Calculated properties

| formula | symmetry | case | method | remark | result | experimental value |
|---|---|---|---|---|---|---|
| triphylite (LFP) | - | - | PBEsol | not the ground state | maximum local spin moment 3.583 μB | ordered moment 4.09 μB (olivine, orthorhombic, for Fe, quoted from earlier work) |
| Eu3Rh8C6 | Fmmm | - | PBE+U | - | maximum local spin moment 6.750 μB | - |
| double perovskite LiLa2RuO6 | - | (010) in-plane biaxial strain of -2.25%, no out-of-plane cell relaxation | vdW-DF2 | - | maximum local spin moment 1.778 μB | unstrained LiLa2RuO6 (P21/c): ordered moment 2.2 μB (powder, for Ru, neutron diffraction) |
| GeCr2SiTe6 | R3 | +2.25% shear strain between [1-100] and [11-20] | LDA | - | maximum local spin moment 3.164 μB | - |
| BaMnSb2 | I-4m2, tetragonal | under an applied pressure of 8 GPa | PBEsol0 | - | maximum local spin moment 4.219 μB | BaMnSb2 (I4/mmm): ordered moment 3.95 μB (for Mn, at 4 K, by neutron diffraction, on a single crystal) |
| RbMn3NbO9 | Pmn21, orthorhombic | - | r2SCAN | - | maximum local spin moment 3.020 μB | - |
| trirutile Cr2TeO6 | - | - | r2SCAN | not the ground state | maximum local spin moment 2.710 μB | ordered moment 2.45 μB (powder, for Cr, 4.2 K, neutron diffraction) |
| VNbO4 | I-4m2 | - | PBE+U | - | maximum local spin moment 1.847 μB | - |
| NiPtF6 | R-3, rhombohedral | biaxially strained by -0.75% in the (0001) plane | LDA+U | - | maximum local spin moment 1.711 μB | - |
| MnV2SnO6 | P21/m, monoclinic | - | r2SCAN | - | maximum local spin moment 4.510 μB | - |
| CrSnTe3 | R-3, rhombohedral | - | r2SCANh | - | maximum local spin moment 3.421 μB | - |
| Gd2In | P63/mmc, hexagonal | - | PBEsol | - | maximum local spin moment 7.021 μB | - |
| corundum vanadium(III) oxide | R-3c, rhombohedral | +1.2% [0001] uniaxial strain | PBEsol | - | maximum local spin moment 0.798 μB; E_strain 1.154 meV per atom; uniaxial stress σ (positive in tension) 3.358 GPa | unstrained V2O3 (R-3c): ordered moment 1.2 μB (for V) |
| Ca2CoGe2O7 | P-421m, tetragonal | - | PBE+U | - | maximum local spin moment 2.690 μB | - |
| K2MnPI | Ima2, orthorhombic | - | PBE | not the ground state | maximum local spin moment 3.963 μB | - |
| iron(II) chloride | C2/m, monoclinic | keeping the MnCl2 lattice | rev-vdW-DF2 | - | maximum local spin moment 3.474 μB | unstrained FeCl2 (CdCl2 type, R-3m): ordered moment 4.5 μB (for Fe, extrapolated to 0 K) |